Computed values

[PBE+D3(BJ)] AgCuAl2 (Cm), (010) surface, 7.4 Å film: calculated energy gap = 0.00 eV
[HSE06] ZrSn3Se8 (P-3m1): calculated energy gap = 0.79 eV
[PBE+rVV10L] rutile rhodium dioxide, (001) surface, 7.7 Å film: calculated energy gap = 0.00 eV
[LAK] InGaAl3Sb5 (Cm): calculated energy gap = 1.20 eV
[PBE] TaW2, (10-10) film, about 8 Å thick ({211} on the underlying cubic axes): calculated energy gap = 0.00 eV
[LDA] Ge2SSe (P21/m), sheet, 1 layer: calculated energy gap = 1.25 eV [observed: bulk Ge2SSe (alloy, Pnma): band gap = 1.28 eV (optical absorption)]
[HSE03] Hf2ZrSTe5 (Cm): calculated energy gap = 0.00 eV
[PBE0] La2ScAlO6 (I4/m): calculated energy gap = 5.68 eV
[r²SCAN+rVV10] TiTaNbC3 (I4mm), (110) surface, 4.4 Å film: calculated energy gap = 0.00 eV
[PBE+D3(BJ)] orthorhombic distrontium silicide: calculated energy gap = 0.31 eV
[PBEsol] Cu3Ni (Pm-3m), (111) surface, 4.1 Å film: calculated energy gap = 0.00 eV [observed: bulk Cu0.75Ni0.25 (alloy, Fm-3m): band gap = 0 eV (metallic, no gap)]
[PBEsol] phase III sodium sulphate: calculated energy gap = 5.07 eV
[PBEsol] CdCoTe2 (R3m) (remark: not the ground state): calculated energy gap = 0.00 eV
[WC] cadmium metal (I4/mmm), (001) surface, 4.3 Å film: calculated energy gap = 0.00 eV [observed: bulk Cd (P63/mmc): band gap = 0 eV (a metal, no gap)]
[PBEsol] Sc2InN3 (Immm), (010) surface, 9.2 Å film: calculated energy gap = 1.13 eV
[PBE] tantalum phosphide (I41md), (110) surface, 8.3 Å film: calculated energy gap = 0.00 eV [observed: bulk TaP (I41md): band gap = 0 eV (metallic, no gap)]
[HSE06@PBE] In3GaP4 (Cm), (010) surface, 4.1 Å film: calculated energy gap = 2.67 eV [observed: In0.75Ga0.25P (P63mc): band gap = 1.6 eV (nanostructure, 10 K, photoluminescence assigned to band-to-band emission)]
[HSE06@PBE] LiPbOI (C2/m), (010) surface, 4.1 Å film: calculated energy gap = 4.08 eV
[GLLB-SC] SiSeS (Ima2): calculated energy gap = 3.75 eV
[PBE] monoclinic Nb6C5, (110) surface, 9.1 Å film: calculated energy gap = 0.00 eV [observed: bulk Nb6C5 (phase not stated): band gap = 0 eV (a metal, no gap)]
[PBE] WCu (Cmme), (110) surface, 10.2 Å film: calculated energy gap = 0.00 eV
[HSE06@PBE] rock-salt lead(II) selenide (Fm-3m), (110) surface, 8.7 Å film: calculated energy gap = 1.50 eV [observed: bulk PbSe (NaCl type, Fm-3m): band gap = 0.26 eV (at L)]
[PBE+D3(BJ)] Bi2SSeTe (R3m), sheet, 2 layers: calculated energy gap = 0.77 eV
[HSE06@PBE] magnesium acetylide (I4/mmm), (001) surface, 14.1 Å film: calculated energy gap = 3.46 eV
[PBEsol] MnRuP2 (Pmn21), (100) surface, 5.9 Å film (remark: doubtful): calculated energy gap = 0.00 eV
[revPBE] MoSn2S6 (R-3): calculated energy gap = 0.00 eV
[HSE06@PBE] GaAl2PAs2 (I-4m2), (100) surface, 4.0 Å film: calculated energy gap = 2.54 eV
[HSE06] ZrHfO4 (I-4m2): calculated energy gap = 5.70 eV
[r²SCAN0] Si2GeO6 (C2): calculated energy gap = 7.89 eV
[r²SCAN] α-Sr2CrO4: calculated energy gap = 0.00 eV [observed: Sr2CrO4 (I4/mmm): band gap = 0.3 eV (film, in-plane optical conductivity)]
[HSE06] HfTi3O8 (P3m1): calculated energy gap = 4.97 eV
[r²SCAN] AlIn2Ga3As6 (Cm): calculated energy gap = 0.49 eV